## CdAl2SnO6 [P-3m1, trigonal], biaxially strained by -2% in the (0001) plane
MACE-MPA-0+D3(BJ) (machine-learned potential) results
strain energy: 6.001 meV per atom
direction-averaged in-plane stress σip (positive for tension): -4.568 GPa

## VMnFe [P4/nmm, tetragonal]
PBEsol+DMFT results
largest local d moment surviving at long times in the paramagnet: 1.105 μB
largest instantaneous d-shell moment m_inst: 2.031 μB
mass enhancement m*/m: 2.421

## C10H7As3 [P-1, triclinic]
rVV10 results
volume per atom: 13.0 Å³/atom

## TaCo3 [Pmmn]
GGA-PBEsol results
incompressibility: 236 GPa

## C22H12S4 [P-1], at 2 GPa
HSE06+D3 results
longest center-to-vertex distance in the S coordination polyhedron: 1.737 Å
ΔV/V: -11.26 %

## BaAg2SiS3Se [Cmc21, orthorhombic]
GGA-PBEsol results
E_f: -0.89 eV atom⁻¹

## Au3NbS2Se2 [Cmm2, orthorhombic]
HSE results
volume per atom: 27.1 Å³/atom

## Lu2PBi [P4/nmm]
r2SCAN+SOC results
volume per atom: 28.5 Å³/atom

## AuCuBi2O2Se2 [P-4m2, tetragonal]
HSE results
volumetric mass density: 9.941 g/cm^3
average nearest-neighbor distance: 2.499 Å
a-axis length: 3.934 Å
unit-cell parameter c: 9.371 Å
⟨dNN⟩ (Au site, 8-fold coordination): 2.727 Å

## Ag2CuPO4 [P1], -0.8% uniaxial strain along [001]
HSE results
calculated minimum direct band gap: 2.166 eV
directional harmonic mean hole mass ⟨1/mh*⟩⁻¹: 2.454 m0

## Cu2CdGeS2Te2 [P1]
PET-OMat-S (machine-learned potential) results
E_f: -0.25 eV atom⁻¹

## NbS3 [Cmcm, orthorhombic]
rVV10 results
volume per atom: 19.0 Å³/atom

## Co7Sn [Fm-3m, cubic], lattice fixed to that of Pd7Sn
optB88-vdW+SOC results
net spin moment: 1.44 μB per atom

## eta-Cu2In [P63/mmc]
r²SCAN results
density of states within about 0.2 eV of the Fermi energy: 0.164 states/eV per atom

## C7F5N [Pc, monoclinic]
HISS results
calculated band gap: 5.28 eV

## Mg2Hg2ZnTe5 [R3m, rhombohedral], R3m ordered phase, 12% dissimilar pairs
r²SCAN results
directional harmonic mean hole mass ⟨1/mh*⟩⁻¹: 0.202 m0
energy relative to the R3m ordering with 25% unlike pairs: 0.721 meV per atom

## Ca2SnO4 [I4/mmm, tetragonal], at p = 16 GPa
mBJ results
calculated minimum direct band gap: 5.993 eV
experimental value: Ca2SnO4 (Pbam) at ambient pressure: band gap 5.05 eV

## Li2O [P42/mnm, tetragonal]
r²SCAN results
volume per atom: 9.4 Å³/atom
experimental value: Li2O (Fm-3m): volume 8.26 Å³/atom (diffraction)

## CH3N3O2Se [P-1, triclinic]
SG4 results
remark: doubtful
directional harmonic mean hole mass ⟨1/mh*⟩⁻¹: 4.036 m0

## Sc2InTe [P63/mmc, hexagonal], lattice fixed to that of Sc2InSe
PET-OMat-S (machine-learned potential) results
incompressibility: 87 GPa

## CaSc2O4 [Pnma, orthorhombic], under uniaxial strain of +3% in the [010] direction
GGA-PBEsol results
electron effective mass m*: 0.98 m0

## Mg2CrTaN4 [P2/m, monoclinic]
SevenNet-0 (machine-learned potential) results
incompressibility: 192 GPa

## Ag2SiO3 [P212121, orthorhombic], under uniaxial strain of -0.8% in the [010] direction
r²SCAN results
volume per atom: 13.4 Å³/atom
experimental value: unstrained Ag2SiO3 (P212121): volume 13.35 Å³/atom (diffraction)

## Ca4SnGeTe6 [C2/m]
HSE results
calculated band gap: 1.49 eV